Computed values

compound, symmetry, system, functional, remark, result, measured
MnP-type PtGe, -, -0.75% biaxial strain parallel to (100), SevenNet-0 (machine-learned potential), without LO-TO splitting, highest phonon wavenumber at q = 0 (without LO–TO splitting) 197 cm-1, -
NaClF₆, R-3, -, DFT (r2SCAN), -, harmonic mean of the directional hole effective masses 1.835 mₑ; elastic constant C11 22.26 GPa; elastic constant C12 17.27 GPa; elastic constant C13 19.53 GPa; elastic constant C33 58.08 GPa, -
Ba2PtCuN, P4/mmm, -, DFT (PBEsol), -, heat of formation -0.4 eV atom⁻¹, -
intermetallic HfZr₂Cu, P4/mmm, in the HfZr₂Ag lattice, DFT (r2SCAN), -, "phonon-limited in-plane resistivity ρ_ab at room temperature 40.52 micro-ohm cm; ρ_c (phonon-limited, 300 K) 53.38 micro-ohm cm; electron-phonon coupling strength λ 0.287; mean free path of electrons at room temperature 6.405 nm", -
SbPO₅, P4/nmm, -, SevenNet-0 (machine-learned potential), -, cell volume per atom 12 Å3/atom, SbPO5 (C2/c): volume = 12.35 Å³/atom (diffraction)
Cs₄H₄TeS₃, Cm, -, DFT (r2SCAN), -, cell volume per atom 30 Å3/atom, -
AgBi3S6, P-1, -, optPBE-vdW, -, lowest ω_opt(Γ) (< 0 if imaginary) 28.56 cm-1, -
RbVI3, P63/mmc, -, MACE-MPA-0 (machine-learned potential), not the ground state; without LO-TO splitting, highest phonon wavenumber at q = 0 (without LO–TO splitting) 216 cm-1, -
intermetallic Ti₃Ru₂Cu, P4/mmm, -, hybrid DFT (HSE06), -, DOS within ~0.2 eV of E_F 0.506 states/eV per atom, -
zirconium vanadium nitride (Zr₂VN₃), Amm2, -, hybrid DFT (HSE06), -, calculated band-gap energy 0.0 eV, -
La2CrMoO8, C2, +2% uniaxial strain along [001], DFT (PBEsol), -, net magnetic moment μ 0.2 μB/atom, -
strontium zinc oxide (Sr₅ZnO₆), C2/m, -, hybrid DFT (HSE06), -, calculated band-gap energy 4.2 eV, -